Simulation summary

According to vdW-DF-C09, Pd3Au5 in I4/mmm has a density of electronic states g(E) within roughly 0.2 eV on either side of the Fermi level of 0.425 states/eV per atom. At the optB88-vdW level, Fe3Co4 in R-3m shows a density of electronic states g(E) within roughly 0.2 eV on either side of the Fermi level of 1.548 states/eV per atom. At the rev-vdW-DF2 level, Ge2SbGaTe5 in P3m1 ((0001) plane strained biaxially by +1%, remaining dimensions unchanged) shows a density of electronic states g(E) within roughly 0.2 eV on either side of the Fermi level of 0.296 states/eV per atom, a strain energy per atom of 1.497 meV/atom and an avg. in-plane stress (+ = tension) of 0.955 GPa. At the r2SCAN+rVV10 level, fluorite-type CoSi2 in Fm-3m shows a density of electronic states g(E) within roughly 0.2 eV on either side of the Fermi level of 0.320 states/eV per atom and an avg. Fermi velocity v_F of 7.886 10⁵ m/s. According to DFT (PBEsol), PdPtNi2 in P4mm has a density of electronic states g(E) within roughly 0.2 eV on either side of the Fermi level of 1.478 states/eV per atom, an avg. Fermi velocity v_F of 2.608 10⁵ m/s, a spin polarization near the Fermi level of -59.11 % and a maximum local spin moment of 0.815 Bohr magnetons. At the PBE+SOC level, nickel monogermanide in Pm-3m shows a density of electronic states g(E) within roughly 0.2 eV on either side of the Fermi level of 0.531 states/eV per atom and an avg. Fermi velocity v_F of 6.235 10⁵ m/s. According to r2SCAN+rVV10, strontium copper tellurate in I4/mmm (constrained to the Ba2CuTeO6 lattice) has a density of electronic states g(E) within roughly 0.2 eV on either side of the Fermi level of 0.063 states/eV per atom, a spin polarization near the Fermi level of -100 % and a maximum local spin moment of 0.693 Bohr magnetons. Measurements on unstrained Sr2CuTeO6 (I4/m) find an ordered moment of 0.69 μB (for Cu, at 1.5 K, by neutron diffraction). According to DFT (PBEsol), RuSi in Fm-3m (at 4.5 GPa) (remark: doubtful) has a density of electronic states g(E) within roughly 0.2 eV on either side of the Fermi level of 0.244 states/eV per atom and an avg. Fermi velocity v_F of 3.293 10⁵ m/s.